First-principles data

With PBEsol, we obtain for Ti3S (R-3c) a volume of 16.6 Å³ per atom.

With PBEsol, we obtain for AlInGa2As3Sb (Amm2) ((001)-plane biaxial strain: +4.5%) a volume of 26.6 Å³ per atom.

With SCAN+rVV10, we obtain for AgZnSn (F-43m) a volume of 20.7 Å³ per atom.

Calculations on AlSb (P6_3/mmc) ((0001)-plane biaxial strain: +1%) with HSE06 yield a volume of 23.4 Å³ per atom. When unstrained AlSb (F-43m) is measured, the volume is 28.86 Å³/atom (diffraction).

With HISS, we obtain for CaAu2Si2 (I4/mmm) a volume of 18.8 Å³ per atom. Measurements on it find a volume of 18.70 Å³/atom (diffraction).

With PBEsol, we obtain for MgCd3Te4 (P3m1) ([1-100] axis strained uniaxially by +2%) a volume of 34.2 Å³ per atom.

Calculations on ScSb (P6_3/mmc) (under 0.5 GPa pressure) with HSEsol yield a volume of 25.0 Å³ per atom. In experiments on ScSb (Fm-3m) at ambient pressure, the volume is 25.14 Å³/atom (diffraction).

Calculations on FePt5 (Cmmm) with r2SCAN yield a volume of 14.9 Å³ per atom.

With PBEsol, we obtain for Ti2CuSn (P4/mmm) a volume of 16.0 Å³ per atom.

Calculations on In3Ga3SSe5 (Cm) ((001)-plane biaxial strain: +1.5%) with rVV10 yield a volume of 28.3 Å³ per atom.

With PET-OMAD-S (machine-learned potential), we obtain for Cs2GeCl2I2 (I4/mmm) a volume of 37.3 Å³ per atom.

Calculations on Zn3S2Te (P3m1) ((0001)-plane biaxial strain: -0.5%) with r2SCAN yield a volume of 22.2 Å³ per atom.

Calculations on VRuIr2O8 (Immm) with HSE06 yield a volume of 10.3 Å³ per atom.

With PBEsol, we obtain for GeSn4C (Cm) (under 3 GPa pressure) a volume of 24.3 Å³ per atom.

Calculations on Ga4B2As3Sb3 (P3m1) ((0001)-plane biaxial strain: +1%) with MACE-MPA-0 (machine-learned potential) yield a volume of 23.4 Å³ per atom.

Calculations on Sc2CdIn (Fm-3m) with HISS yield a volume of 22.1 Å³ per atom.